NiRhIrPd [No. 99] was studied in HSE06, where its calculated band gap equals 0.00 eV.
Within r2SCAN, TaNbMnFe [No. 216] is found to have a calculated band gap of 0.00 eV.
Sr4Ni3O9 [No. 150] was studied in HSE06, where its calculated band gap equals 2.77 eV.
Ce3CmV4O16 [No. 21] was studied in HSE06, where its calculated band gap equals 1.95 eV.
Within HSE06, C2H14N2O16P4Sc2 [No. 13] is found to have a calculated band gap of 7.21 eV.
Within HSE06, K2NpSbSe4 [No. 10] is found to have a calculated band gap of 1.55 eV.
Within HSE06, potassium metaphosphate (KPO3) [No. 14] is found to have a calculated band gap of 7.04 eV.
AgSe5 [Cc] was studied in HSE06, where its calculated band gap equals 0.00 eV.
Within r2SCAN, Mg3Ag3Sn [No. 176] is found to have a calculated band gap of 0.00 eV.
Within HSE06, Cs2AcU3O12 [No. 166] is found to have a calculated band gap of 0.00 eV.
Within r2SCAN, CaMg14Sb [No. 38] is found to have a calculated band gap of 0.00 eV.
Within HSE06, AgAsOSe [No. 4] is found to have a calculated band gap of 2.11 eV.
palladium diselenide (PdSe2) [No. 166] was studied in HSE06, where its calculated band gap equals 0.00 eV. In the lab, PdSe2 (layered pentagonal, Pbca) shows a band gap of 0.5 eV (optical transmission and reflection).
Within r2SCAN, V4Pd [No. 69] is found to have a calculated band gap of 0.00 eV.
Within HSE06, SiH2Se [No. 52] is found to have a calculated band gap of 3.95 eV.
MoPt5 [Cmmm] was studied in r2SCAN, where its calculated band gap equals 0.00 eV.
Mg3CoO4 [No. 65] was studied in r2SCAN+U, where its calculated band gap equals 3.32 eV.
BaNb2O3(AsO4)2 [R-3m] was studied in HSE06, where its calculated band gap equals 3.64 eV.
alluaudite-type NaMn3(HPO4)2(PO4) was studied in r2SCAN+U, where its calculated band gap equals 3.87 eV.
Ba2NiAuN [No. 123] was studied in HSE06, where its calculated band gap equals 0.00 eV.
Within r2SCAN+rVV10, Cs2SrInSb2 [No. 72] is found to have a calculated band gap of 0.00 eV.
Within HSE06, K3NaFeCl6 [No. 12] is found to have a calculated band gap of 3.88 eV.
chromium diantimonide (CrSb2) [No. 58] was studied in HSE06, where its calculated band gap equals 0.00 eV. Experiment gives it a band gap of 0.14 eV (marcasite/loellingite type, 200 to 260 K, thermal gap, from slope Eg/2kT, resistivity vs temperature).
SrAgZn [No. 12] was studied in r2SCAN, where its calculated band gap equals 0.00 eV.